DFT results

formula; symmetry; system; expt.; theory; remark; V/N [Å³ per atom]
Bi4SeS; Pc; -; -; MACE-MPA-0 (machine-learned potential); doubtful: it relaxed to a cell whose proportions differ from the given one's by over 8%; 30.8
Ga2Ge4O11; P-1, #2; -; -; r2SCAN+D3(BJ); -; 14.2
HgMnSSe; P3m1, #156; -; -; MACE-MPA-0 (machine-learned potential); -; 26.7
PtAgCuAl; Pmmm; -0.5% uniaxial strain along [010]; -; MACE-MPA-0 (machine-learned potential); -; 14.6
Cu5Pt; P4/mmm, #123; -; -; PBEsol; -; 12.0
GaAuTe2; P3m1, #156; +1% equibiaxial strain in (0001); -; PET-MAD-S 1.6 (machine-learned potential); -; 31.3
Sr2PNbTe6; P-3m1; -; -; PBEsol; -; 29.6
TiMn2; P63/mmc; -; volume = 13.27 Å³/atom (diffraction); r2SCAN; -; 12.3
ZnCd2MgTe4; P3m1, #156; -; -; PBEsol; -; 32.2
Ge2Si; P3m1, #156; uniaxially strained by -1% along [11-20]; -; PET-OMAD-S (machine-learned potential); -; 21.6
Al2PAs; R3m, #160; uniaxially strained by -3% along [0001]; -; PET-OMAD-S (machine-learned potential); -; 21.3
Mo4S3Se5; Pm, #6; uniaxially strained by -0.5% along [100]; -; PET-OMAD-S+D3(BJ) (machine-learned potential); -; 17.8